DFT results

RhKTeO<sub>6</sub> (space group No. 149) by HSE06 -> calculated band gap 1.7 eV
IrCa<sub>2</sub>O<sub>4</sub> (space group No. 65) by HSE06 -> calculated band gap 1.4 eV
GaAgCaSr (space group No. 216) by r2SCAN -> calculated band gap 0.0 eV
C<sub>15</sub>H<sub>9</sub>BrMnN<sub>3</sub>O<sub>3</sub> (space group No. 2) by r2SCAN+rVV10 -> calculated band gap 2.2 eV
CuSb<sub>2</sub>F<sub>8</sub> (space group No. 12) by HSE06 -> calculated band gap 3.6 eV
C<sub>14</sub>H<sub>18</sub>ClNO<sub>3</sub> (space group No. 2) by r2SCAN+rVV10 -> calculated band gap 2.6 eV
MnK<sub>6</sub>Se<sub>4</sub> (space group No. 186) by HSE06 -> calculated band gap 2.6 eV
Sr2GaRuO6 (space group C2/m) by HSE06 -> calculated band gap 2.3 eV
Pt<sub>2</sub>FrS<sub>3</sub> (space group No. 166) by r2SCAN+rVV10 -> calculated band gap 1.4 eV
Na2RaCoV2O8 (space group P-3) by HSE06 -> calculated band gap 3.7 eV
LaCa<sub>2</sub>LiTe<sub>4</sub> (space group No. 10) by HSE06 -> calculated band gap 1.5 eV
Cr<sub>5</sub>Sr<sub>9</sub>O<sub>18</sub> (space group No. 36) by r2SCAN+U -> calculated band gap 0.5 eV
YCrIrO6 (space group P-31c) by HSE06 -> calculated band gap 1.4 eV
GaV<sub>3</sub>Nb<sub>2</sub> (space group No. 166) by r2SCAN -> calculated band gap 0.0 eV
palladium selenite (space group No. 12) by HSE06 -> calculated band gap 2.2 eV; vs observed: PdSeO3 (P21/m): optical gap 2.71 eV (nanostructure, 2 layers, UV-vis absorption)
Ag<sub>7</sub>Cu<sub>2</sub> (space group No. 12) by r2SCAN -> calculated band gap 0.0 eV
bulk Janus 3R-molybdenum sulfide selenide by HSE06 -> calculated band gap 1.4 eV; vs observed: MoSeS (P3m1): optical gap 1.68 eV (film, 1 layer, photoluminescence)
Sn<sub>2</sub>ZrF<sub>8</sub> (space group No. 12) by HSE06 -> calculated band gap 4.9 eV
PdPb<sub>2</sub>F<sub>6</sub> (space group No. 64) by HSE06 -> calculated band gap 3.6 eV
CuBiTeO<sub>6</sub> (space group No. 7) by HSE06 -> calculated band gap 0.4 eV
ZnCuRb<sub>2</sub>F<sub>6</sub> (space group No. 123) by HSE06 -> calculated band gap 2.5 eV
ZrNp<sub>2</sub>Tl<sub>3</sub>S<sub>6</sub> (space group No. 12) by HSE06 -> calculated band gap 0.1 eV
PtPdRb<sub>4</sub>As<sub>2</sub> (space group No. 12) by HSE06 -> calculated band gap 0.0 eV
SnZnF<sub>4</sub> (space group No. 2) by HSE06 -> calculated band gap 4.3 eV
Rb<sub>2</sub>KU<sub>2</sub>O<sub>7</sub> (space group Cmcm) by HSE06 -> calculated band gap 2.8 eV
MgLa<sub>4</sub>Si<sub>3</sub>O<sub>13</sub> (space group No. 173) by HSE06 -> calculated band gap 6.3 eV
Ca2La3NpN6 (space group P-1) by HSE06 -> calculated band gap 1.1 eV
Ni<sub>8</sub>MgY<sub>3</sub> (space group No. 160) by r2SCAN -> calculated band gap 0.0 eV
Ta<sub>5</sub>InS<sub>8</sub> (space group No. 12) by HSE06 -> calculated band gap 0.0 eV
SrCu2In5 (space group Immm) by r2SCAN -> calculated band gap 0.0 eV
CdSr<sub>3</sub>O<sub>4</sub> (space group No. 65) by HSE06 -> calculated band gap 3.5 eV
Mg<sub>2</sub>K<sub>2</sub>RbCl<sub>7</sub> (space group No. 139) by r2SCAN+rVV10 -> calculated band gap 5.6 eV